WMoS4 (space group P-6m2), -3% biaxial strain in the (0001) plane by PBE+D3(BJ) → hole mass (harmonic mean over directions) 0.838 m_e, energy relative to the unstrained cell 30.99 meV/atom, mean in-plane stress, positive in tension -9.858 GPa
zinc-blende MgS by PET-OMat-S (machine-learned potential) (remark: without LO-TO splitting) → highest zone-center phonon frequency 322 cm-1; vs expt.: MgS (Fm-3m): highest zone-centre phonon = 240 cm⁻¹ (infrared spectroscopy)
α-SnCsI3, -1% [001] uniaxial strain by r²SCAN → volume 48.3 Å³/atom; vs expt.: unstrained SnCsI3 (Pnma): volume = 43.59 Å³/atom (300 K, diffraction)
HfSiO4 (space group Cmmm), under biaxial strain of +2.4% in the (100) plane by GGA-PBE (remark: doubtful) → lowest optical phonon at the zone centre (negative if imaginary) -59.67 cm⁻¹
SnTi2Pb3O9 (space group P4/mmm) by HSEsol → calculated smallest direct gap 2.902 eV
HfGeTi2O8 (space group Pmm2), under biaxial strain of -3% in the (001) plane by rVV10 → hole mass (harmonic mean over directions) 2.422 m_e, energy relative to the unstrained cell 22.99 meV/atom, mean in-plane stress, positive in tension -10.49 GPa
ZrHfSi2O8 (space group I-4) by SevenNet-0 (machine-learned potential) → volume 10.0 Å³/atom
hcp Y (space group P63/mmc) by AM05 → lowest optical phonon at the zone centre (negative if imaginary) 88.52 cm⁻¹
SiGe (space group Cm) by Tersoff (force field) → lowest optical phonon at the zone centre (negative if imaginary) 142.8 cm⁻¹
NiTa2Te5, nanosheet by GGA-PBEsol → work function 4.63 eV
Sn2CuAuNi4 (space group R-3m) by GGA-PBEsol → density 11.23 g/cm³, mean distance to the nearest neighbour 2.536 Å, lattice constant a 4.235 Å, mean distance from the Au site to its 14 nearest neighbours 2.805 Å
LuCl3 (space group P6_3/m) by GGA-PBEsol → density 4.926 g/cm³, mean distance to the nearest neighbour 2.640 Å, lattice constant a 7.754 Å, lattice constant c 3.642 Å, mean distance from the Lu site to its 9 nearest neighbours 2.822 Å; vs expt.: LuCl3 (C2/m): density = 3.98 g/cm³
Al2GaAs2Sb (space group P3m1) by DFT-LDA → formation energy -0.31 eV/atom
wurtzite CdSe (space group P63mc) by GGA-PBE → volume 30.1 Å³/atom; vs expt.: volume = 28.05 Å³/atom (diffraction)
NiK3F6 (space group P-1) by r²SCAN → net magnetic moment 0.30 μB/atom
NaGeNO (space group Pca21), +3% shear strain between [001] and [010] by GGA-PBE (remark: doubtful) → hole mass (harmonic mean over directions) 3.073 m_e